Simulation summary

CrMnO₄Zn (C2/c, #15) | r2SCAN | volume per atom: 10.4 A^3/atom
Tl2PbTe2 (R-3m) | r2SCAN+rVV10 | volume per atom: 34.5 A^3/atom
Cl₁₆Cs₅Rb₃Sn₄ (Pmc2₁, #26) | r2SCAN+rVV10 | volume per atom: 36.6 A^3/atom
actinium sulfide (Ac₂S₃) (P-3m1, #164) | r2SCAN+rVV10 | volume per atom: 29.1 A^3/atom
Fe₂O₄Pb (Ama2, #40) | r2SCAN+U | volume per atom: 15.6 A^3/atom
B₄CaMgO₈ (C2, #5) | r2SCAN | volume per atom: 10.3 A^3/atom
Fr2MnTeO6 (C2/m) | r2SCAN+U | volume per atom: 18.0 A^3/atom
manganese phosphorus trisulfide (MnPS₃) (C2/m, #12) | r2SCAN | volume per atom: 21.5 A^3/atom
scandium arsenide (ScAs) (P6₃/mmc, #194) | PBE | volume per atom: 21.2 A^3/atom; vs measured: ScAs (Fm-3m): volume 20.39 Å³/atom (diffraction)
titanium monohydride (TiH) (Cccm, #66) | PBEsol | volume per atom: 9.5 A^3/atom
As₄K₃NaPt₂ (Pc, #7) | r2SCAN+rVV10 | volume per atom: 22.2 A^3/atom
CaF₂·5H₂O (C2, #5) | r2SCAN+D3 | volume per atom: 8.9 A^3/atom
Cs₃Cu₂O₅ (C2/m, #12) | r2SCAN | volume per atom: 23.6 A^3/atom
B₃ErMo (P2₁/m, #11) | PBE | volume per atom: 11.6 A^3/atom; vs measured: volume 11.31 Å³/atom (diffraction)
F₄Na₂V (Cmmm, #65) | r2SCAN+U | volume per atom: 14.0 A^3/atom
cesium tetrachloromanganate(II) (Cs₂MnCl₄) (I4/mmm, #139) | PBE | volume per atom: 32.8 A^3/atom